In experiments on Li2CN2 (I4/mmm), the highest zone-centre phonon is 2035 cm⁻¹ (powder, diffuse-reflectance FTIR). We ran r²SCAN on Li2CN2 [I4/mmm] (remark: without LO-TO splitting) and found that its ω$_{max}$(Γ) is 2061 cm-1.

When LiNb3O8 [C2/c] is calculated with HSE (remark: without LO-TO splitting), the ω$_{max}$(Γ) is 915 cm-1.

When Sn$_{3}$CsSiB$_{7}$N$_{7}$F$_{11}$ [No. 1] is calculated with HSE (remark: without LO-TO splitting), the ω$_{max}$(Γ) is 1550 cm-1.

We ran r²SCANh on Zn3Si2As6H4 [I-42d] (remark: without LO-TO splitting) and found that its ω$_{max}$(Γ) is 2265 cm-1.

Experimentally, GdFeO3 (Pnma) has a highest zone-centre phonon of 640.5 cm⁻¹ (powder, 80 K, Raman). When orthorhombic gadolinium ferrite is calculated with r²SCAN+U (remark: without LO-TO splitting), the ω$_{max}$(Γ) is 649 cm-1.

When RbTe$_{2}$O$_{6}$ [No. 12] is calculated with r²SCAN (remark: without LO-TO splitting), the ω$_{max}$(Γ) is 819 cm-1.

When MoB2O6 [C2] is calculated with HSE (remark: without LO-TO splitting), the ω$_{max}$(Γ) is 1394 cm-1.

We ran r²SCANh on CuTa3O8 [P-62m] (remark: without LO-TO splitting) and found that its ω$_{max}$(Γ) is 871 cm-1.